## WS₃ (space group Im3̄)
HSE results
V/N: 19 Å³/atom

## GaAl₃N₄ (space group P4̄m2), biaxial ε_∥ = +1%, (100) plane
r²SCAN results
remark: without LO-TO splitting
highest Γ-point phonon frequency: 828 cm⁻¹

## CoFe₈ (space group I4/mmm)
HISS results
computed bandgap: 0.0 eV

## Hf₂TiTe₆ (space group P3̄m1), biaxial ε_∥ = +2%, (0001) plane
r²SCAN+D3(BJ) results
V/N: 30 Å³/atom

## InGa₅P₆ (space group P31m), cell parameters taken from InGa₅As₆
SCAN+rVV10 results
computed bandgap: 1.0 eV

## Ba₄Hf₃SnO₁₂ (space group P4/mmm)
GGA-PBEsol results
computed bandgap: 2.9 eV

## Sn₄AsI₅ (space group C2/m)
GGA-PBEsol results
formation energy: -0.5 eV/atom

## RuIrNiAl3 (space group P3m1)
GGA-PBEsol results
density of electronic states g(E) within roughly 0.2 eV on either side of the Fermi level: 0.449 states/eV per atom
VRH shear modulus G: 89.18 GPa
VRH Young's modulus: 234.7 GPa
second-order elastic constant C11: 358.4 GPa
second-order elastic constant C12: 150.2 GPa
second-order elastic constant C13: 124.2 GPa

## Mo2PtAg (space group Pmm2)
BEEF-vdW results
formation energy: 0.2 eV/atom

## Ta₃NbPt (space group Cm)
GGA-PBEsol results
density of electronic states g(E) within roughly 0.4 eV on either side of the Fermi level: 0.838 states/eV per atom
VRH shear modulus G: 77.48 GPa
VRH Young's modulus: 208.2 GPa
maximum zone-centre vibrational frequency of the computational cell: 214.7 cm⁻¹
energy relative to the composition-weighted average of Nb₄Pt and Ta₄Pt in their C2/m forms: 4.331 meV/atom
VRH Poisson's ratio: 0.344

## Mn2PtGe (space group P4/mmm), -3.6% uniaxial strain along [100], other dimensions held
GGA-PBEsol results
lowest zone-centre optic mode frequency (negative when imaginary): 137.9 cm⁻¹

## Y₄ZrScZn₆ (space group C2/m)
r²SCAN results
computed bandgap: 0.0 eV

## HfSiC₂ (space group P6₃mc), under an applied pressure of 2.5 GPa
PET-MAD-S 1.6 (machine-learned potential) results
orientation-averaged phonon thermal conductivity at 300 K: 41.17 W/(m·K)
in-plane (⊥ c) lattice thermal conductivity at 300 K: 48.12 W/(m·K)
c-axis lattice thermal conductivity at 300 K: 27.28 W/(m·K)
Tr(κ_L)/3 at 300 K with zero isotopic mass variance: 42.50 W/(m·K)

## orthorhombic GeSe
LDA results
remark: without LO-TO splitting
highest Γ-point phonon frequency: 218 cm⁻¹
experimental value: GeSe (gamma, hexagonal layered, P63mc): highest zone-centre phonon 269 cm⁻¹ (Raman spectroscopy)

## SrNiSi (space group P4/nmm), biaxial ε_∥ = +0.5%, (001) plane
GGA-PBEsol results
V/N: 23 Å³/atom

## FeGa (space group Pm3̄m)
r²SCAN results
remark: without LO-TO splitting
highest Γ-point phonon frequency: 241 cm⁻¹